PET-OMat-S (machine-learned potential) gives Ti5Ni3 in #229 an E_form of -0.2 eV atom⁻¹.
MACE-MPA-0 (machine-learned potential) gives Ni7Sn in Fm-3m (at 1.5 GPa) a mean atomic volume of 12 A^3/atom.
PET-OMat-S (machine-learned potential) gives Sr2ErPt4Ga3 in #115 a mean atomic volume of 22 A^3/atom.
r2SCAN-L predicts that Ti3Ga in #139 has a DOS within ~0.2 eV of EF of 0.914 states/eV per atom and a mean magnitude of the group velocity on the Fermi surface of 2.566 10⁵ m/s.
HSE06 predicts that SbGaF6 in #148 has an average electron effective mass of 0.63 m_e.
SevenNet-l3i5 (machine-learned potential) predicts that LiHg2AlSe4 in #82 has a mean atomic volume of 27 A^3/atom.
PET-MAD-S 1.6 (machine-learned potential) gives InGa2AlSb4 in #111 a lowest zone-center optical phonon frequency (negative if imaginary) of 46.09 cm⁻¹.
MACE-MPA-0 (machine-learned potential) predicts that Hf4Pd4BiSb3 in #42 (remark: doubtful: it includes the strain energy of another functional's geometry) has an E_form of -0.5 eV atom⁻¹.
rVV10 gives Pd3TaTeSe7 in Pm (+2.4% uniaxial strain along [001]) a DOS within ~0.4 eV of EF of 0.433 states/eV per atom, a strain energy of 1.945 meV atom⁻¹ and an applied uniaxial stress (σ > 0 for tension) of 1.292 GPa.
PBEsol gives La3V2N6 in I4/mmm a mean atomic volume of 13 A^3/atom. In the lab, it shows a volume of 14.01 Å³/atom (diffraction).
PBEsol predicts that NaLiSn2Cl6 in #146 (remark: without LO-TO splitting) has a maximum zone-center phonon frequency (no LO-TO splitting) of 251 cm⁻¹.
N12 gives Fe7Pd in #139 a mean atomic volume of 12 A^3/atom.
r²SCAN predicts that Mg4IrPtAl2 in #187 (biaxially strained by -2% in the (0001) plane) has a cell parameter a of 4.236 Å, a c of 8.797 Å, a D_calc of 6.541 g cm⁻³, an average nearest-neighbor distance of 2.638 Å, a shortest Pt–neighbor distance in the first coordination shell of 2.446 Å and a first-shell Pt bond distance (max.) of 2.446 Å.
r²SCAN predicts that Au2AgIn2Sn in R3m has a mean atomic volume of 23 A^3/atom.
r²SCAN gives ordered In0.625Ga0.375As in #12 (lattice fixed to that of In5Ga3Sb8) a DOS within ~0.4 eV of EF of 0.412 states/eV per atom.
rev-vdW-DF2 predicts that Sc3Pd2In4 in P-6 has an E_form of -0.6 eV atom⁻¹.
PET-OMat-S (machine-learned potential) predicts that MgFeIr2 in Fm-3m has a G_VRH of 95.82 GPa, a Hill-averaged Young's modulus of 248.5 GPa, an elastic stiffness constant C11 of 294.8 GPa, an elastic stiffness constant C12 of 158.0 GPa, an elastic stiffness constant C44 of 120.1 GPa and a Poisson's ratio from the Hill-averaged bulk and shear moduli of 0.297.
r²SCAN predicts that Ti7Fe4Co2 in #12 (pressurized to 6 GPa) (remark: doubtful) has a magnetization M of 0.5 μB per atom.
r²SCAN predicts that ordered In0.75Ga0.25Te in #47 (-0.8% strain applied along the [010] axis) has a first-shell Te bond distance (max.) of 3.111 Å and a mean lateral strain ε_lat of 0.209 %.
TM gives NiO (nickel oxide) in #166 (uniaxial strain ∥ [1-100]: +1.5%, transverse dimensions constant) a calculated band gap of 1.5 eV. When unstrained NiO (R-3m) is measured, the band gap is 3.5 eV (4 K, optical reflectivity).
r2SCAN+D3(BJ) gives C18H16Cl2N4Pd in #2 (pressurized to 2 GPa) a mean atomic volume of 9 A^3/atom. In the lab, C18H16Cl2N4Pd (P-1) at ambient pressure shows a volume of 10.83 Å³/atom (293 K, diffraction).
r²SCAN gives Nb2RuTi3 in #194 a calculated band gap of 0.0 eV.
PET-OMat-S (machine-learned potential) predicts that NiAuAgSn2 in #156 has a G_VRH of 6.23 GPa, a Hill-averaged Young's modulus of 18.25 GPa, an elastic stiffness constant C11 of 93.95 GPa, an elastic stiffness constant C12 of 91.96 GPa, an elastic stiffness constant C13 of 69.33 GPa and an elastic stiffness constant C33 of 108.3 GPa.
HSE06 predicts that B2 RuGa (biaxially strained by +1.5% in the (001) plane) has a DOS within ~0.2 eV of EF of 0.503 states/eV per atom, a mean magnitude of the group velocity on the Fermi surface of 9.120 10⁵ m/s, a strain energy of 3.317 meV atom⁻¹ and a mean in-plane stress (negative in compression) of 4.912 GPa.